DFT results

Crystal	Space group	Theory	Remark	Result	observed
Ba5Cr5O14	P-3m1	DFT-HSE06	-	highest magnetic moment on any atom 2.38 Bohr magnetons; μ_0M 0.00 T; energetic preference for ferromagnetism over the lowest-lying alternative ordering -71 meV per magnetic atom	ordered moment 1.4 μB (5-layer polytype, for Cr, 5 K, neutron powder diffraction)
Sc4NiIr3	I4/mmm	DFT-r2SCAN	the magnetic order is undecided	highest magnetic moment on any atom 0.24 Bohr magnetons; μ_0M 0.00 T; absolute value of the spin polarization at E_F 0.00 %; energetic preference for ferromagnetism over the lowest-lying alternative ordering -2 meV per magnetic atom	-
Sc3VO6	Ia-3	r2SCAN+U	-	highest magnetic moment on any atom 1.58 Bohr magnetons; μ_0M 0.00 T; energetic preference for ferromagnetism over the lowest-lying alternative ordering -1 meV per magnetic atom	-
Li2Fe2W3O12	Pbcn	DFT-r2SCAN	-	highest magnetic moment on any atom 3.37 Bohr magnetons; μ_0M 0.00 T; energetic preference for ferromagnetism over the lowest-lying alternative ordering -3 meV per magnetic atom	-
La3CoGe3	Imm2	DFT-r2SCAN	-	highest magnetic moment on any atom 1.34 Bohr magnetons; μ_0M 0.02 T; absolute value of the spin polarization at E_F 48 %; energetic preference for ferromagnetism over the lowest-lying alternative ordering 17 meV per magnetic atom	-
VIr2	P-3m1	DFT-r2SCAN	the magnetic order is undecided	highest magnetic moment on any atom 0.14 Bohr magnetons; μ_0M 0.04 T; absolute value of the spin polarization at E_F 12 %; energetic preference for ferromagnetism over the lowest-lying alternative ordering 0.0 meV per magnetic atom	-
V8Ga	I4/mmm	DFT-r2SCAN	-	highest magnetic moment on any atom 0.80 Bohr magnetons; μ_0M 0.00 T; absolute value of the spin polarization at E_F 0.00 %; energetic preference for ferromagnetism over the lowest-lying alternative ordering -11 meV per magnetic atom	-
Tl2Ba2CuO6	I4/mmm	DFT-r2SCAN	-	highest magnetic moment on any atom 0.46 Bohr magnetons; μ_0M 0.00 T; absolute value of the spin polarization at E_F 0.00 %; energetic preference for ferromagnetism over the lowest-lying alternative ordering -37 meV per magnetic atom	-
Ba24Zr5WO36	P-3	HSEsol	the magnetic order is undecided	highest magnetic moment on any atom 0.78 Bohr magnetons; μ_0M 0.02 T	-
cobalt metatitanate	R32	DFT-r2SCAN	-	highest magnetic moment on any atom 2.47 Bohr magnetons; μ_0M 0.00 T; energetic preference for ferromagnetism over the lowest-lying alternative ordering -17 meV per magnetic atom	CoTiO3 (R-3): ordered moment 3.08 μB (for Co, at 1.5 K, by neutron diffraction, on a powder)
FeNi	Fd-3m	DFT-r2SCAN	-	highest magnetic moment on any atom 2.95 Bohr magnetons; μ_0M 1.89 T; absolute value of the spin polarization at E_F 51 %; energetic preference for ferromagnetism over the lowest-lying alternative ordering 89 meV per magnetic atom	FeNi (alloy, Fm-3m): ordered moment 2.6 μB (for Fe, neutron diffuse scattering); FeNi (fcc, Fm-3m): saturation magnetisation 1.6 T
Lu8CuGe3O20	P1	DFT-r2SCAN	the magnetic order is undecided	highest magnetic moment on any atom 1.02 Bohr magnetons; μ_0M 0.08 T; energetic preference for ferromagnetism over the lowest-lying alternative ordering -1 meV per magnetic atom	-